Computed values

| crystal | symmetry | system | functional | remark | result | measured |
|---|---|---|---|---|---|---|
| HfVSe3Te | Cm | - | r²SCAN+D3(BJ) | doubtful: it includes the strain energy of another functional's geometry | E$_{form}$ -1.02 eV per atom | - |
| InGa4As2Sb3 | F222 | Zn substituting for Ga (site 2 of 2), 1 in 12 | HSE06 | doubtful: it includes the strain energy of another functional's geometry | substitution energy E$_{sub}$ 0.68 eV | - |
| Na3FeF6 | P21/c | neutral Fe vacancy, 40-atom cell | HSE06 | - | calculated energy of the lowest unoccupied state relative to the highest occupied state 1.333 eV; cell spin magnetic moment 12 μB; maximum spin magnetic moment on a single atom 3.418 μB | - |
| InGa$_{3}$PAs$_{3}$ | Pmm2 | Si dopant on a Ga site (next to 3 As and 1 P), on 1 of 12 sublattice sites | SCAN+rVV10 | - | calculated widest band gap in the vicinity of the Fermi level 0.575 eV; calculated energy of the lowest unoccupied state relative to the highest occupied state 0.000 eV | - |
| Zr$_{8}$NO$_{2}$ | P$\bar{3}$m1 | (10$\bar{1}$0) facet, d$_{slab}$ = 11.7 Å | r2SCAN | - | surface energy σ 1.59 J/m² | - |
| In$_{4}$Ta$_{3}$NbO$_{16}$ (indium tantalum niobium oxide) | C2 | - | HSE06 | doubtful: it includes the strain energy of another functional's geometry | InTaO$_{4}$–InNbO$_{4}$ mixing energy (C2 endmembers as reference) 0.031 meV atom⁻¹ | - |
| Pd$_{3}$Se (palladium selenide) | Cmcm | - | r²SCAN+SOC | doubtful: it includes the strain energy of another functional's geometry | E$_{form}$ -0.19 eV per atom | - |
| Mg$_{2}$Cd$_{3}$S$_{2}$Se$_{3}$ | Cm | (010) facet, d$_{slab}$ = 6.3 Å | HISS | - | calculated band gap 3.40 eV | - |
| tetragonal SrZrO$_{3}$ | I4/mcm | - | MS-B86bl | - | average volume per atom 14.2 A^3/atom | SrZrO3 (Pnma): volume = 13.79 Å³/atom (diffraction) |
| MnFeCo2Ni6 | P21/m | - | r2SCAN | - | E$_{form}$ -0.09 eV per atom | - |
| Hf$_{2}$TaTiO$_{8}$ (hafnium tantalum titanium oxide) | C222 | - | PBEsol | - | density of states N(E) averaged over approximately E$_{F}$ ± 0.4 eV 0.396 states/eV per atom; spin polarization ratio near the Fermi energy 48.69 %; maximum spin magnetic moment on a single atom 0.469 μB | - |
| Cu3AsS4 | I-42m | - | TM | - | density of states N(E) averaged over approximately E$_{F}$ ± 0.4 eV 0.204 states/eV per atom | - |